Formula	Space group	System	observed	Functional	Remark	Result
trigonal BiSF	#156	two-dimensional structure, 1-layer slab	-	r²SCAN+rVV10	doubtful: it includes the strain energy of another functional's geometry	E_form -1.30 eV/atom
orthorhombic Zn3MgO4	#26	substitutional N impurity at the O site (N_{O}) (site 1 of 4), dopant: N, 6.25%	-	LDA	-	total spin moment per cell 1 μB; maximum atom-resolved spin moment 0.700 μB
SrMo8C9	R3m	far pair	-	r2SCAN	doubtful: the cell, or its vacuum, may be too small for this result	binding energy Eb of the defect pair (negative for attraction) -0.779 eV
orthorhombic Zn5Pt6Zr	#65	-	-	PET-OMAD-S (machine-learned potential)	-	Hill shear modulus 66.36 GPa; VRH Young's modulus 177.7 GPa; Poisson's ratio (Hill) 0.339; speed of sound (longitudinal, polycrystalline) 4.257 km/s; transverse sound velocity vt of the polycrystalline aggregate 2.100 km/s; Debye temperature from elastic constants 287.1 K
monoclinic AgPt5Mg6	#10	(0 0 1) facet, 20.5 Å thick	-	r²SCAN+D3(BJ)	-	γ_surf 1.67 J m⁻²
V4AgTe8	I-4m2	neutral Ag-on-Te antisite (4-fold site), 26-atom cell	-	r2SCAN	-	density of electronic states g(E) within roughly 0.4 eV on either side of the Fermi level 0.511 states/eV per atom; spin polarisation of the electronic states near the Fermi level 41.68 %; total spin moment per cell 13.12 μB; maximum atom-resolved spin moment 1.996 μB
rhombohedral CoSrGe2	#166	-	-	r2SCAN	-	density of electronic states g(E) within roughly 0.4 eV on either side of the Fermi level 0.525 states/eV per atom; spin polarisation of the electronic states near the Fermi level -42.62 %; maximum atom-resolved spin moment 1.026 μB
tetragonal ZnPd6W	#123	substitutional Au impurity at the Pd site (Au_{Pd}) (next to 8 Pd, 2 W and 2 Zn), site fraction 1/24	-	r2SCAN	-	lattice constant a 3.888 Å; cell length c 7.814 Å; avg. dopant–NN distance (12 neighbors) 2.778 Å; relative change in mean atomic volume 0.543 %
cubic AlCoMn2	#216	substitutional Zr impurity at the Mn site (Zr_{Mn}) (next to 4 Co and 4 Mn), site fraction 1/16	-	PET-OMat-S (machine-learned potential)	-	substitutional energy 0.13 eV
trigonal Ba6As4BiSb	#157	-	-	WC	doubtful: it includes the strain energy of another functional's geometry	mixing enthalpy with respect to P-62m Ba3As2Bi and P-62m Ba3As2Sb 0.610 meV atom⁻¹
tetragonal In2Ni5Co	#139	-	-	RPA@PBEsol	doubtful: it includes the strain energy of another functional's geometry	mixing enthalpy with respect to Pm-3m Ni3In and Pm-3m Co3In -7.114 meV atom⁻¹
tetragonal AuRu2Y3	#123	(1 1 0) facet, 4.8 Å thick	-	HSE06	-	calculated VBM–CBM gap 0.00 eV
monoclinic Rb5KBr6	#8	-	-	HSE06	-	Hill shear modulus 6.27 GPa; VRH Young's modulus 16.12 GPa; mixing enthalpy with respect to R3m RbBr and R3m KBr 0.757 meV atom⁻¹; Poisson's ratio (Hill) 0.286; speed of sound (longitudinal, polycrystalline) 2.577 km/s; transverse sound velocity vt of the polycrystalline aggregate 1.410 km/s
orthorhombic Ni6Fe5Ge	#71	(0 0 1) facet, 10.5 Å thick	-	SevenNet-l3i5 (machine-learned potential)	-	γ_surf 2.26 J m⁻²
1T'-WTe2	P21/m	sheet, 4 layers	WTe2 (Pmn21): work function 4.9 eV ((001) face, laser ARPES)	r²SCAN+D3(BJ)	-	work function 4.61 eV
tetragonal RuNiLaGe2	#119	-	-	PBEsol	-	volume 17.6 A^3/atom
monoclinic Pt2Rh2Ti3	#12	substitutional Al impurity at the Pt site (Al_{Pt}), site fraction 1/8	-	BEEF-vdW	-	density of electronic states g(E) within roughly 0.4 eV on either side of the Fermi level 0.916 states/eV per atom
6R-TaSe2	R3m	Mn substituting for Ta (site 2 of 2), 1 in 8	-	HSE06	-	total spin moment per cell 3.528 μB; maximum atom-resolved spin moment 4.012 μB
TiNbVSn	F-43m	(110) surface, 9.1 Å film	-	PBEsol	-	total magnetic moment per atom 0.13 μ_B/atom
n = 2 Ruddlesden–Popper Ti2Sr3O7	-	substitutional Ga impurity at the Ti site (Ga_{Ti}), site fraction 1/8	undoped Ti2Sr3O7 (layered perovskite, I4/mmm): band gap 3.2 eV	r2SCAN	doubtful: the moment doesn't fit the electron count, so bands are partly filled on this k-mesh	calculated widest DOS gap near the Fermi level EF 2.315 eV; calculated HOMO-LUMO gap 0.000 eV
hexagonal Cu2Pt3La	#191	neutral La on the Cu site (La_{Cu}), 36-atom supercell	-	HSE06	-	density of electronic states g(E) within roughly 0.4 eV on either side of the Fermi level 0.365 states/eV per atom
MgScInS4	Imma	Sb substituting for S (next to 1 In, 2 Mg and 1 Sc), 1 in 16	-	PBEsol	doubtful	total spin moment per cell 0.117 μB; maximum atom-resolved spin moment 0.038 μB
Ga3ZnCa	-	(100) surface slab, roughly 8 Å in thickness, outermost Ca sites occupied by Sr	-	LDA	-	work function 3.65 eV
tetragonal InAu4Sc5	#123	(1 0 1) facet, 6.6 Å thick	-	PBEsol	-	density of electronic states g(E) within roughly 0.2 eV on either side of the Fermi level 0.994 states/eV per atom